Simulation summary

Within r2SCAN meta-GGA, Cu2SnO3 [Imm2] (remark: has imaginary modes; without LO-TO splitting) is found to have a highest optical phonon frequency at Γ of 608 cm^-1.

Within r2SCAN meta-GGA, La2AgBiS5 [Pnma] (remark: without LO-TO splitting) is found to have a highest optical phonon frequency at Γ of 306 cm^-1.

Within r2SCAN meta-GGA, MgCu4In [F-43m, cubic] (remark: without LO-TO splitting) is found to have a highest optical phonon frequency at Γ of 306 cm^-1.

Within r2SCAN+U+rVV10, vanadyl molybdate (VMoO5) [P4/n, tetragonal] (remark: without LO-TO splitting) is found to have a highest optical phonon frequency at Γ of 962 cm^-1.

Cu2VO3(AsO4) [Cm] was studied in r2SCAN meta-GGA (remark: without LO-TO splitting), where its highest optical phonon frequency at Γ equals 963 cm^-1.

triclinic magnesium pyrovanadate was studied in r2SCAN meta-GGA (remark: without LO-TO splitting), where its highest optical phonon frequency at Γ equals 1040 cm^-1.

Tl2PaF7 [C2/c, monoclinic] was studied in r2SCAN meta-GGA (remark: without LO-TO splitting), where its highest optical phonon frequency at Γ equals 535 cm^-1.

Ba3Ta2S8 [P2/m, monoclinic] was studied in r2SCAN+rVV10 (remark: has imaginary modes; without LO-TO splitting), where its highest optical phonon frequency at Γ equals 440 cm^-1.

RaNb2O6 [P21/c] was studied in r2SCAN meta-GGA (remark: without LO-TO splitting), where its highest optical phonon frequency at Γ equals 824 cm^-1.

Zn2SnSiN4 [I-4, tetragonal] was studied in r2SCAN meta-GGA (remark: without LO-TO splitting), where its highest optical phonon frequency at Γ equals 798 cm^-1.

Within r2SCAN meta-GGA, Sn2P3O10 [P21/m, monoclinic] (remark: has imaginary modes; without LO-TO splitting) is found to have a highest optical phonon frequency at Γ of 1167 cm^-1.

Within r2SCAN meta-GGA, Na4Al3Si3O12 [P-43n] (remark: without LO-TO splitting) is found to have a highest optical phonon frequency at Γ of 1070 cm^-1.

Within r2SCAN meta-GGA, SrCu4TiO(PO4)4 [P4212, tetragonal] (remark: without LO-TO splitting) is found to have a highest optical phonon frequency at Γ of 1161 cm^-1.

lead dioxide (PbO2) [I41/amd, tetragonal] was studied in r2SCAN meta-GGA (remark: without LO-TO splitting), where its highest optical phonon frequency at Γ equals 624 cm^-1. In experiments on PbO2 (P42/mnm), the highest zone-centre phonon is 653 cm⁻¹ (Raman).

Within r2SCAN meta-GGA, TlBa2SbO6 [Fm-3m, cubic] (remark: has imaginary modes; without LO-TO splitting) is found to have a highest optical phonon frequency at Γ of 731 cm^-1.

Within r2SCAN meta-GGA, CaGa2As2 [R-3m, rhombohedral] (remark: without LO-TO splitting) is found to have a highest optical phonon frequency at Γ of 281 cm^-1.